Calculations on Ni₂Cu in C2/c with r²SCAN yield a net magnetization of 0.4 μ_B/atom. With r²SCAN, we obtain for a Pt-on-vanadium substitution (Pt_{V}) in alpha-Sr₂VO₄ (1 out of 5) a density of states N(E) averaged over approximately EF ± 0.4 eV of 0.176 states/eV per atom, a spin polarisation of the electronic states near the Fermi level of 99.39 %, a total spin magnetic moment of the cell of 4 μB and a maximum local spin moment of 0.827 μB. Measurements on MoO3 (P21/m) find a = 3.954, b = 3.687, c = 7.095 Å (on the paper's own axes). Measurements on MoO3 (orthorhombic, Pnma) find a density of 4.6 g/cm³. Calculations on MoO₃-II in P2₁/m with r2SCAN+rVV10 yield a unit-cell edge length a of 3.903 Å, a b of 3.687 Å, a cell length c of 7.036 Å, a density of 4.858 g/cc, an average distance from each atom to its closest neighbor of 1.760 Å and an average distance from Mo to its 4 nearest neighbors of 1.826 Å. With r²SCAN, we obtain for ordered Ta₀.₂₅Nb₀.₇₅Au₂ in Immm an average distance from Ta to its 14 nearest neighbors of 2.979 Å. With r²SCAN, we obtain for Ti4Mn4VFe3Al4 in P-43m (remark: doubtful: two programs disagree under PBEsol) an optical extinction coefficient at a wavelength of 589 nm of 2.859 and an optical extinction coefficient at a wavelength of 193 nm of 1.960. When CdS (P63mc) is measured, the electron affinity is 4.5 eV. Calculations on a (001)-oriented CdS surface in P4₂/mnm (t_film = 10.4 Å) with HISS yield an electron affinity of 3.8 eV. With HSE06, we obtain for a (100)-oriented Ba₂SrCl₆ surface in Immm (t_film = 10.1 Å) a calculated band gap of 5.9 eV. Calculations on a W-on-Mo substitution (W_{Mo}) (site 1 of 2) in Mo₂Ir₃Co₃ in P6̄m2 (1 out of 6) with r²SCAN yield a density of states N(E) averaged over approximately EF ± 0.4 eV of 0.592 states/eV per atom, a spin polarisation of the electronic states near the Fermi level of -10.19 %, a total spin magnetic moment of the cell of 10.9 μB and a maximum local spin moment of 1.474 μB. Calculations on an Al-on-Cu substitution (Al_{Cu}) in Sr₂CuF₆ in Cmce (1 out of 4) with PBEsol yield an average of the 4 shortest interatomic distances from the doping site of 1.811 Å and a ΔV/V (per-atom volumes) of -1.218 %. Calculations on Pd substituting for Ir (site 1 of 3) in Ru5Ir3AgCu in P3m1 (16.7% Pd) with AM05 yield a density of states N(E) averaged over approximately EF ± 0.4 eV of 1.059 states/eV per atom, a spin polarisation of the electronic states near the Fermi level of 0.22 %, a total spin magnetic moment of the cell of 0.841 μB and a maximum local spin moment of 0.407 μB. With BLYP, we obtain for a (001)-oriented Cu₄MnSe₄ surface in I4̄2m (t_film = 22.2 Å) a work function φ of 4.1 eV. Calculations on a (100)-oriented TaNb₈ surface in I4/mmm (t_film = 4.9 Å) with r²SCAN yield a specific surface energy of 2.3 J m⁻².